Computed values

Task: estimate the vdW-DF3-opt2 result for Pt1 Si2 (Pnnm).
Answer: volume 16.1 Å³ per atom

Task: estimate the PET-OMat-S (machine-learned potential) result for La4 O12 Ti3 (R$\bar{3}$) ((11$\bar{2}$0)-plane biaxial strain: +1.2%).
Answer: volume 12.8 Å³ per atom
As measured, unstrained La4 O12 Ti3 (R-3) has a volume of 12.33 Å³/atom (diffraction).

Q: What does DFT-PBEsol give for CsMgSb (P4/nmm)?
A: The volume is 35.4 Å³ per atom.

Q: What does DFT-PBEsol give for Y3AlAs4 (R3m)?
A: The volume is 30.1 Å³ per atom.

Q: What does HISS give for Be1 Hg5 Se4 Te2 (P3m1)?
A: The volume is 28.8 Å³ per atom.

Q: What does SevenNet-l3i5 (machine-learned potential) give for Al1 Nb5 (Cmmm)?
A: The volume is 18.0 Å³ per atom.

Task: estimate the DFT-HSE06 result for As2 B4 Bi1 N1 (I$\bar{4}$).
Answer: volume 12.6 Å³ per atom

Q: What does DFT-HSE06 give for Ag1 Ba2 Cd2 Cu1 S5 (Cm) ((001)-plane biaxial strain: +1.5%)?
A: The volume is 24.4 Å³ per atom.

Q: What does DFT-PBEsol give for Ir1 Ta1 (Pnma)?
A: The volume is 15.9 Å³ per atom.
Experimentally, Ir1 Ta1 (Pmma) has a volume of 15.47 Å³/atom (diffraction).

Q: What does DFT-HSE06 give for NaFeS3 (R-3)?
A: The volume is 19.0 Å³ per atom.

Q: What does DFT-r2SCAN give for Ca1 O6 Sb2 Ti1 (R3)?
A: The volume is 15.2 Å³ per atom.

Q: What does rVV10 give for S1 Se1 Te2 Zr2 (R3m)?
A: The volume is 27.9 Å³ per atom.